compound & space group & functional & isotropic Eliashberg T$_{c}$ (r2SCAN) [K] & measured \\
\hline
LaCd3 & Fm-3m & isotropic Eliashberg theory in r2SCAN & 0.2 & - \\
BaPtSb & #187 & isotropic Eliashberg theory in r2SCAN & 1.9 & superconducting temperature 1.64 K (by heat capacity, on single crystals) \\
ZrBeB & #187 & isotropic Eliashberg theory in r2SCAN & 0.8 & - \\
Li$_{5}$TlB$_{4}$ & #25 & isotropic Eliashberg theory in r2SCAN & 2.7 & - \\
Li$_{3}$Pd$_{2}$H & #164 & isotropic Eliashberg theory in r2SCAN & 0.0 & - \\
Zr$_{3}$TcOs$_{2}$ & #164 & isotropic Eliashberg theory in r2SCAN & 0.0 & - \\
LaCu$_{3}$Al$_{2}$ & #65 & isotropic Eliashberg theory in r2SCAN & 0.0 & - \\
La$_{2}$RhBi$_{4}$ & #115 & isotropic Eliashberg theory in r2SCAN & 6.7 & - \\
LaRhH$_{3}$ & #221 & isotropic Eliashberg theory in r2SCAN & 2.9 & - \\
ZrAs2 & P4/nmm & isotropic Eliashberg theory in r2SCAN & 1.5 & - \\
TiAl3-type Pd3In & I4/mmm & isotropic Eliashberg theory in r2SCAN & 0.0 & - \\
Ti$_{2}$TcIn & #123 & isotropic Eliashberg theory in r2SCAN & 0.0 & - \\
C15 LuRh2 & Fd-3m & isotropic Eliashberg theory in r2SCAN & 0.0 & superconducting temperature 1.3 K (Laves) \\
KNb$_{4}$O$_{5}$F & #123 & isotropic Eliashberg theory in r2SCAN & 0.0 & - \\
LuRh3B2 & P6/mmm & isotropic Eliashberg theory in r2SCAN & 5.7 & - \\
Nb$_{2}$W & #67 & isotropic Eliashberg theory in r2SCAN & 9.4 & - \\
LiTi$_{2}$Rh$_{4}$In & #123 & isotropic Eliashberg theory in r2SCAN & 0.0 & - \\
InSb$_{2}$O$_{6}$ & #162 & isotropic Eliashberg theory in r2SCAN & 24.6 & - \\
LiTc$_{3}$Pd$_{2}$ & #187 & isotropic Eliashberg theory in r2SCAN & 15.4 & - \\
La$_{3}$AlO & #221 & isotropic Eliashberg theory in r2SCAN & 0.0 & - \\
CaIrSi$_{2}$ & #63 & isotropic Eliashberg theory in r2SCAN & 3.3 & - \\
LuYAu$_{2}$ & #225 & isotropic Eliashberg theory in r2SCAN & 0.7 & - \\
Zr$_{3}$NiIr$_{2}$Bi$_{3}$ & #44 & isotropic Eliashberg theory in r2SCAN & 0.2 & - \\
LiTa$_{2}$S$_{4}$ & #164 & isotropic Eliashberg theory in r2SCAN & 3.6 & - \\
Tc2RuC & P-3m1 & isotropic Eliashberg theory in r2SCAN & 2.1 & - \\
NbH & #67 & isotropic Eliashberg theory in r2SCAN & 0.1 & - \\
NaRh$_{3}$B$_{2}$ & #191 & isotropic Eliashberg theory in r2SCAN & 0.0 & - \\
Lu2NiPd & P4/mmm & isotropic Eliashberg theory in r2SCAN & 0.0 & - \\
LuYRh2 & P4/mmm & isotropic Eliashberg theory in r2SCAN & 0.0 & - \\
La$_{4}$Bi$_{3}$Te & #221 & isotropic Eliashberg theory in r2SCAN & 0.0 & - \\
BeAl$_{3}$ & #221 & isotropic Eliashberg theory in r2SCAN & 5.0 & - \\
Li3Pd2 & R-3m & isotropic Eliashberg theory in r2SCAN & 0.0 & - \\